Calculated properties

## orthorhombic Au2Cs3CuN6Zr3 (C222)
DFT (PBEsol) results
volume per atom: 21 Å^3/atom

## Na3Cl2Br (I4/mmm)
PET-OMat-S (machine-learned potential) results
volume per atom: 25 Å^3/atom

## rhombohedral AlGa2O6Ti (R3)
DFT (PBEsol) results
volume per atom: 10 Å^3/atom

## orthorhombic Al4CuTi (Amm2)
SevenNet-l3i5 (machine-learned potential) results
volume per atom: 15 Å^3/atom

## monoclinic InSn (C2/m)
PET-OMAD-S (machine-learned potential) results
remark: doubtful
volume per atom: 26 Å^3/atom

## tetragonal C2GeSi (P-4m2)
DFT-LDA results
volume per atom: 11 Å^3/atom

## KFe2As2 (I4/mmm)
PET-OMat-S (machine-learned potential) results
volume per atom: 20 Å^3/atom

## 1T-SnSe2 (P-3m1)
PBE+D3(BJ) results
volume per atom: 26 Å^3/atom
measured: volume = 25.64 Å³/atom (diffraction)

## periclase (magnesia)
rVV10 results
volume per atom: 10 Å^3/atom
measured: volume = 9.34 Å³/atom (296 K, diffraction)

## trigonal GeSn (P3m1)
PET-MAD-S 1.6 (machine-learned potential) results
volume per atom: 29 Å^3/atom

## β-Sn (I41/amd)
DFT (PBE) results
volume per atom: 28 Å^3/atom
measured: volume = 27.05 Å³/atom (diffraction)

## ScGa3C3 (P-6m2)
PET-MAD-S 1.6 (machine-learned potential) results
volume per atom: 14 Å^3/atom

## SnGeO4 (I41md)
MACE-MPA-0+D3(BJ) (machine-learned potential) results
volume per atom: 11 Å^3/atom

## Al3SbAs2 (Cmc21)
DFT (PBEsol) results
volume per atom: 25 Å^3/atom

## tetragonal niobium phosphide (I41md)
DFT (PBE) results
volume per atom: 16 Å^3/atom

## corundum-type indium(III) oxide (R-3c)
PET-OMAD-S (machine-learned potential) results
volume per atom: 13 Å^3/atom
measured: volume = 12.61 Å³/atom (diffraction)

## trigonal CdSeTeZn (P3m1)
PET-OMAD-S+D3(BJ) (machine-learned potential) results
volume per atom: 27 Å^3/atom

## orthorhombic CoCuSi2 (Pmc21)
DFT (PBEsol) results
volume per atom: 12 Å^3/atom

## orthorhombic AsGePZn (I212121)
DFT (PBE) results
volume per atom: 22 Å^3/atom

## In2CuIrSn2 (R-3m)
MACE-MPA-0 (machine-learned potential) results
volume per atom: 22 Å^3/atom

## orthorhombic AuGe4Pd3Sr2 (C222)
DFT (PBEsol) results
volume per atom: 20 Å^3/atom

## tetragonal HfNi2Si2 (I4/mmm)
DFT (PBE) results
volume per atom: 14 Å^3/atom

## cubic strontium fluoride
PET-MAD-S 1.6 (machine-learned potential) results
volume per atom: 16 Å^3/atom
measured: volume = 15.54 Å³/atom (diffraction)

## cubic Mg3O4Zn (Pm-3m)
WC results
volume per atom: 10 Å^3/atom